compound & space group & case & method & remark & result & lab value \\
\hline
AlB$_{3}$P$_{4}$ & - & 2D sheet & DFT (PBEsol) & - & mean 2D Young's modulus 99.39 N/m & - \\
CrTaO$_{4}$ & Cmmm & - & PET-OMat-S (machine-learned potential) & - & compression modulus 205 GPa & CrTaO4 (alloy, P42/mnm): bulk modulus 181 GPa \\
BiInO$_{3}$ & R32 & - & RPBE & - & calculated electronic band gap 1.86 eV & - \\
TiW & Cmmm & - & PBE+rVV10L & doubtful: it includes the strain energy of another functional's geometry & E$_{form}$ -0.01 eV/atom & - \\
zinc blende ZnS & F$\bar{4}$3m & - & AM05 & - & compression modulus 75 GPa & bulk modulus 76.9 GPa (zincblende, experimental value quoted from literature) \\
PbSnSeTe & R3m & Bi substituting for Te, 1 in 7 & DFT (PBEsol) & doubtful: the cells may differ in a second way, such as a distortion that only some of them made, so their differences needn't come from the stated change & substitutional energy 1.05 eV & - \\
Pd$_{2}$InSb & - & (100)-oriented slab, about 8 Å thick, orientation given in the ordered crystal's axes, with aluminum in place of the outermost indium & DFT (PBE) & - & N(E) within ~0.2 eV of E$_{F}$ 0.416 states/eV per atom & - \\
calcite-type InBO$_{3}$ & - & neutral boron-site vacancy (V$_\text{B}$), supercell size: 40 atoms, reference: pure elements & DFT-LDA & doubtful: it includes the strain energy of another functional's geometry & energy of formation 11.31 eV & - \\
Al$_{3}$GaP$_{3}$As & P1 & - & DFT (PBEsol) & - & V/N 21.0 A^3/atom & - \\
Al2NP & P3m1 & Ge substituting for P, 1 in 9 & SCAN & doubtful: it includes the strain energy of another functional's geometry & substitutional energy 2.55 eV & - \\
HfSnGeSi$_{3}$N$_{8}$ & Pm & - & vdW-DF & doubtful: it includes the strain energy of another functional's geometry & ΔE$_{mix}$ vs. Pm Sn$_{2}$GeSi$_{3}$N$_{8}$ and Pm Hf$_{2}$GeSi$_{3}$N$_{8}$ -2.791 meV per atom & - \\
(001)-oriented ordered Hf$_{0.5}$Ti$_{0.5}$O$_{2}$ surface & P2/c & slab thickness = 5.0 Å & DFT (PBEsol) & - & average nearest-neighbour interatomic distance 1.925 Å; film thickness t from the outermost nuclear positions 3.507 Å; shortest interatomic contact 1.830 Å & - \\
AgAl & R$\bar{3}$m & - & DFT (PBE) & - & cell parameter a 2.965 Å; c 13.37 Å; volumetric mass density 6.601 g cm⁻³; average nearest-neighbour interatomic distance 2.809 Å; shortest interatomic contact 2.809 Å & - \\
(110)-oriented zinc blende GaSb surface & - & slab thickness = 4.4 Å & r2SCAN+D4 & - & surface energy per unit area 0.55 J/m² & - \\
(10$\bar{1}$0)-oriented wurtzite InSb surface & - & slab thickness = 16.2 Å & WC & doubtful: it includes the strain energy of another functional's geometry & surface energy per unit area 0.37 J/m² & - \\
LaNi$_{2}$Ge$_{2}$ & I4/mmm & - & DFT (PBEsol) & - & cell parameter a 4.154 Å; c 9.785 Å & a = 4.187, c = 9.918 Å (CeAl2Ga2 type) \\